DFT results

We ran MACE-MPA-0 (machine-learned potential) on VRuRhZn (space group F-43m) and found that its shear modulus (Hill average) is 71.65 GPa, its Young's modulus (Hill average) is 193.9 GPa, its elastic constant C11 is 274.4 GPa, its elastic constant C12 is 193.2 GPa, its elastic constant C44 is 104.8 GPa and its Poisson's ratio (Hill average) is 0.353. We ran r2SCAN+D4 on Rb₂Ca₂SbBi (space group #99) (+3% [100] uniaxial strain, lateral dimensions fixed) and found that its computed band gap is 1.63 eV. We ran HSE06 on HfNb3P2 (space group I4mm) (remark: doubtful: it includes the strain energy of another functional's geometry) and found that its energy of formation is -0.93 eV/atom. We ran PBEsol on ordered Sr₀.₅Ba₀.₅O₂ (space group #12) and found that its hole mass (harmonic mean over directions) is 2.860 m_e, its shear modulus (Hill average) is 41.16 GPa, its Young's modulus (Hill average) is 105.5 GPa, its Poisson's ratio (Hill average) is 0.281 and its longitudinal speed of sound in a polycrystal is 5.005 km/s. We ran PBEsol on SrCdZn₂In (space group #44) and found that its energy of formation is -0.24 eV/atom. When Nb4CN3 (space group Fmm2) is calculated with PBEsol, the energy of formation is -1.08 eV/atom. When Hf₃TiRu₂Pt₂Sb₄ (space group #5) is calculated with PBEsol, the bulk modulus is 156 GPa. We ran LDA on MgSbO₂F (space group #11) (remark: doubtful: it includes the strain energy of another functional's geometry) and found that its energy of formation is -2.53 eV/atom. When TiNi₅Sb (space group #123) (in the unit cell of TiPd₅Sb) is calculated with PBEsol, the density of states within about 0.2 eV of the Fermi level is 0.631 states/eV per atom. When K2CdSiSe4 (space group I-4) is calculated with r2SCAN, the lowest optical phonon at the zone centre (negative if imaginary) is 40.37 cm⁻¹, the mean electronic relative permittivity is 4.600, the long-wavelength refractive index (mean over directions) is 2.145 and the birefringence (extraordinary less ordinary index) is -0.104. We ran PBEsol on Ta₂TiC₃ (space group #71) and found that its volume is 10.6 Å³/atom. We ran r2SCAN on Nb₃C₂ (space group #127) and found that its bulk modulus is 267 GPa. When SrCa5O6 (space group C2/m) (-0.5% biaxial strain in the (001) plane) is calculated with rigid-ion Morse (force field), the energy relative to the unstrained cell is 0.374 meV/atom and the mean in-plane stress, positive in tension is -0.850 GPa. When ordered Zn₀.₇₅Cd₀.₂₅S (space group #215) is calculated with r2SCAN, the mean lattice thermal conductivity at 300 K is 15.09 W/(m K) and the mean lattice thermal conductivity at 300 K with a single isotope of each element is 15.88 W/(m K). We ran PBEsol on Pt₅Ge (space group #12) and found that its computed band gap is 0.00 eV. We ran r2SCAN on BaAu₂P₄ (space group #70) (biaxially strained by +2% in the (010) plane) (remark: without LO-TO splitting) and found that its top optical phonon is 454 cm-1. When alpha-titanium (space group #194) is calculated with HSE06, the density of states within about 0.4 eV of the Fermi level is 0.690 states/eV per atom. When Ca2AsPS6 (space group R3) (-1% biaxial strain in the (0001) plane) is calculated with HSE06+D3, the volume is 24.7 Å³/atom. When CdZn₂Se₃ (space group #156) (at 1.5 GPa) is calculated with r2SCAN (remark: without LO-TO splitting), the top optical phonon is 236 cm-1. We ran PBEsol on KLi2LaP2 (space group P-3m1) (remark: without LO-TO splitting) and found that its top optical phonon is 402 cm-1. We ran HSE06 on zinc-blende BeS (space group F-43m) and found that its computed band gap is 4.07 eV. In the lab, it shows a band gap of 5.5 eV. We ran HSE06 on CdPbSSe (space group P-6m2) (remark: without LO-TO splitting) and found that its top optical phonon is 241 cm-1. We ran r2SCAN on BaSrCaB2O6 (space group Cm) and found that its density is 4.366 g/cm³, its mean distance to the nearest neighbour is 1.704 Å, its lattice constant a is 9.508 Å, its lattice constant b is 5.364 Å, its lattice constant c is 6.559 Å and its β of the conventional cell is 119.5 °. We ran MVS on MgInAlSe4 (space group I-4) (remark: doubtful) and found that its hole mass (harmonic mean over directions) is 1.542 m_e. We ran rigid-ion Morse (force field) on BaZnO₂ (barium zincate) (space group #152) and found that its volume is 17.1 Å³/atom. In experiments on it, the volume is 17.00 Å³/atom (diffraction). We ran HSE06 on Ca2PdZn2 (space group C2/m) and found that its volume is 22.7 Å³/atom. When Nb₄GeC₂Sb (space group #187) is calculated with PET-OMAD-S (machine-learned potential), the shear modulus (Hill average) is 84.89 GPa, the Young's modulus (Hill average) is 219.3 GPa, the elastic constant C11 is 265.6 GPa, the elastic constant C12 is 117.9 GPa, the elastic constant C13 is 137.8 GPa and the elastic constant C33 is 263.5 GPa. When HfPd₃ (space group #221) is calculated with optB86b-vdW, the volume is 15.7 Å³/atom. Experimentally, HfPd3 (P63/mmc) has a volume of 15.57 Å³/atom (diffraction). We ran PBEsol on VPt₅ (space group #65) and found that its volume is 14.6 Å³/atom. When ZrS₂ (zirconium disulfide) (space group #227) is calculated with PET-OMAD-S (machine-learned potential) (remark: without LO-TO splitting), the top optical phonon is 327 cm-1. As measured, ZrS2 (1T trigonal (phase I), P-3m1) has a highest zone-centre phonon of 332.7 cm⁻¹ (powder, Raman scattering). We ran PBEsol on SrMg₂H₆ (space group #123) (remark: doubtful) and found that its mean electron mass is 0.46 m_e. We ran PET-OMat-S (machine-learned potential) on Pb₃SSe₂ (space group #12) and found that its volume is 29.0 Å³/atom.